Q: What does HSE06@PBE give for Bi2Sb2S3Te3 (Cm)?
A: The theoretical max. energy gap near EF is 0.667 eV and the theoretical E_LUMO − E_HOMO is 0.667 eV.

Q: What does HSE06@PBE give for Ga2AsP (P-4m2)?
A: The theoretical max. energy gap near EF is 1.581 eV and the theoretical E_LUMO − E_HOMO is 1.581 eV.
Experiment gives Ga2AsP (alloy, F-43m) a band gap of 2.0 eV (300 K).

Q: What does DFT-r2SCAN give for neutral Sc_{i} in ScSb3Se4Te2 (Cm, #8) (30 atoms per supercell) (remark: doubtful: the k-points may have missed a band edge, or a crossing of bands)?
A: The theoretical max. energy gap near EF is 0.235 eV.

Q: What does DFT-PBEsol give for Br substituting for S in Be4Se3S (P-43m) (1 in 4)?
A: The theoretical max. energy gap near EF is 2.459 eV and the theoretical E_LUMO − E_HOMO is 0.000 eV.

Q: What does DFT-HSE06 give for Sb_{Zn} (site 1 of 3) in BeZnO2 (P3m1, #156) (substitution level 1/12)?
A: The theoretical max. energy gap near EF is 2.284 eV and the theoretical E_LUMO − E_HOMO is 0.000 eV.

Task: estimate the HSE06@PBE result for Ga4GeS8 (C2/m, #12).
Answer: theoretical max. energy gap near EF 1.543 eV and theoretical E_LUMO − E_HOMO 1.543 eV

Q: What does HSE03 give for Si_{N} (site 7 of 8) in YSc5In2N8 (R3m, #160) (substitution level 1/24)?
A: The theoretical max. energy gap near EF is 0.522 eV, the theoretical E_LUMO − E_HOMO is 0.522 eV, the total spin moment per cell is 1 Bohr magnetons and the maximum spin magnetic moment on a single atom is 0.185 Bohr magnetons.

Q: What does revPBE give for Sc2InN3 (P-3m1, #164) (+3% biaxial strain in the (0001) plane ({111} of the parent cubic lattice))?
A: The theoretical max. energy gap near EF is 1.119 eV and the theoretical E_LUMO − E_HOMO is 1.119 eV.

Q: What does DFT-HSE06 give for neutral V_{O} (next to 4 Zn) in ordered Mg0.2Zn0.8O (I-4, #82) (40 atoms per supercell)?
A: The theoretical max. energy gap near EF is 2.908 eV and the theoretical E_LUMO − E_HOMO is 2.908 eV.
Experiment gives Mg0.2Zn0.8O (alloy, wurtzite, P63mc) an optical gap of 3.75 eV (film, 300 K, nominal composition, Mg fraction 0.1725 by EDX, Tauc plot of absorption).

Q: What does DFT (LDA) give for C_{N} (site 6 of 6) in GaAl5N6 (Cm, #8) (doped with 8.33% carbon) (remark: doubtful: the moment doesn't fit the electron count, so bands are partly filled on this k-mesh)?
A: The theoretical max. energy gap near EF is 3.330 eV and the theoretical E_LUMO − E_HOMO is 0.000 eV.

Q: What does HSE06@PBE give for Mo_{Ta} in MgTa2O6 (P42/mnm, #136) (substitution level 1/8)?
A: The theoretical max. energy gap near EF is 1.824 eV, the theoretical E_LUMO − E_HOMO is 1.791 eV, the total spin moment per cell is 1 Bohr magnetons and the maximum spin magnetic moment on a single atom is 0.814 Bohr magnetons.
As measured, undoped MgTa2O6 (P42/mnm) has a band gap of 4.28 eV (absorption edge in optical transmission).

Task: estimate the PW91 result for ordered Ge0.2Si0.8 (Cm, #8) (remark: doubtful: the k-points may have missed a band edge, or a crossing of bands).
Answer: theoretical max. energy gap near EF 0.775 eV and theoretical E_LUMO − E_HOMO 0.775 eV
When Ge0.2Si0.8 (alloy, amorphous) is measured, the optical gap is 1.62 eV (film, hydrogenated (a-Si1-xGex:H), glow discharge).

Task: estimate the RPBE+D3 result for ordered In0.5GaAl0.5O3 (R3, #146).
Answer: theoretical max. energy gap near EF 2.500 eV and theoretical E_LUMO − E_HOMO 2.500 eV

Task: estimate the HSE06@PBE result for hexagonal Na3Sb.
Answer: theoretical max. energy gap near EF 0.968 eV and theoretical E_LUMO − E_HOMO 0.968 eV
When Na3Sb (P63/mmc) is measured, the band gap is 1.1 eV (hexagonal, Na3As type, n-type).

Task: estimate the DFT-PBEsol result for Na6ZnSe4 (P63mc, #186).
Answer: theoretical max. energy gap near EF 1.631 eV and theoretical E_LUMO − E_HOMO 1.631 eV
In the lab, it shows a band gap of 3.0 eV (powder, diffuse reflectance).

Task: estimate the rev-vdW-DF2 result for neutral V_{Se} (site 1 of 3) in ordered WS0.5Se1.5 (P3m1, #156) (24 atoms per supercell).
Answer: theoretical max. energy gap near EF 0.286 eV and theoretical E_LUMO − E_HOMO 0.286 eV

Q: What does DFT-PBEsol give for an atomically thin sheet of Bi2Se3?
A: The theoretical max. energy gap near EF is 0.821 eV and the theoretical E_LUMO − E_HOMO is 0.821 eV.

Q: What does DFT (LDA) give for Au_{Pb} in orthorhombic PbCl2 (substitution level 1/8)?
A: The theoretical max. energy gap near EF is 2.088 eV and the theoretical E_LUMO − E_HOMO is 0.254 eV.
When undoped PbCl2 (orthorhombic, Pnma) is measured, the band gap is 4.88 eV (298 K).

Task: estimate the optB88-vdW result for Zn3CS (R32).
Answer: theoretical max. energy gap near EF 1.705 eV and theoretical E_LUMO − E_HOMO 1.705 eV

Task: estimate the DFT (LDA) result for Ge2Sc2Te5 (P-3m1, #164).
Answer: theoretical max. energy gap near EF 0.677 eV and theoretical E_LUMO − E_HOMO 0.677 eV

Q: What does DFT-HSE06 give for vanadium incorporated on the W sublattice in a sheet of ordered W0.5Mo0.5S2 (substitution level 1/6) (remark: doubtful)?
A: The theoretical max. energy gap near EF is 1.368 eV and the total spin moment per cell is 1 Bohr magnetons.

Task: estimate the DFT-HSE06 result for ordered In0.125Ga0.75Al0.125N (Pm, #6).
Answer: theoretical max. energy gap near EF 2.744 eV and theoretical E_LUMO − E_HOMO 2.744 eV

Q: What does DFT-PBE give for neutral Ge_{Si} (site 1 of 2) in ordered Ge0.5Si2.5N4 (I-4, #82) (28 atoms per supercell)?
A: The theoretical max. energy gap near EF is 3.394 eV and the theoretical E_LUMO − E_HOMO is 3.394 eV.

Task: estimate the HSE06@PBE result for Sb_{S} (3-fold site) in a sheet of Bi2S3 (substitution level 1/18).
Answer: theoretical max. energy gap near EF 1.093 eV, theoretical E_LUMO − E_HOMO 1.093 eV, total spin moment per cell 1 Bohr magnetons and maximum spin magnetic moment on a single atom 0.244 Bohr magnetons

Task: estimate the DFT-PBE result for neutral Li_{i} in LiBiF6 (R-3, #148) (32 atoms per supercell).
Answer: theoretical max. energy gap near EF 5.379 eV and theoretical E_LUMO − E_HOMO 0.146 eV

Q: What does PBE+D3(BJ) give for Sb substituting for Sn (next to 6 S) in Sn4S7Se (R3m) (1 in 8) (remark: doubtful: the moment doesn't fit the electron count, so bands are partly filled on this k-mesh)?
A: The theoretical max. energy gap near EF is 0.225 eV and the theoretical E_LUMO − E_HOMO is 0.000 eV.

Q: What does r²SCAN+D3(BJ) give for Mg3Zn5O8 (Cm)?
A: The theoretical max. energy gap near EF is 2.113 eV and the theoretical E_LUMO − E_HOMO is 2.113 eV.

Q: What does mBJ give for neutral F_{i} in ordered LiTa0.5Nb0.5O3 (R3, #146) (40 atoms per supercell)?
A: The theoretical max. energy gap near EF is 3.766 eV and the theoretical E_LUMO − E_HOMO is 0.000 eV.

Task: estimate the r²SCANh result for ordered Mg0.5Zn0.5O (R-3m, #166).
Answer: theoretical max. energy gap near EF 4.297 eV and theoretical E_LUMO − E_HOMO 4.297 eV
In experiments on Mg0.5Zn0.5O (alloy), the band gap is 4.5 eV (film).

Q: What does DFT-HSE06 give for TiSnS3Se (P3m1, #156)?
A: The theoretical max. energy gap near EF is 0.469 eV and the theoretical E_LUMO − E_HOMO is 0.469 eV.

Task: estimate the DFT-HSE06 result for Sr substituting for La (next to 4 F and 3 N) in La2Y2N3F3 (Pm) (25% Sr).
Answer: theoretical max. energy gap near EF 1.716 eV and theoretical E_LUMO − E_HOMO 0.000 eV

Task: estimate the HSE03 result for Zn_{Cd} in Sc2CdS4 (I41/amd, #141) (substitution level 1/4).
Answer: theoretical max. energy gap near EF 1.638 eV and theoretical E_LUMO − E_HOMO 1.638 eV
Experimentally, undoped Sc2CdS4 (spinel, Fd-3m) has a band gap of 2.3 eV.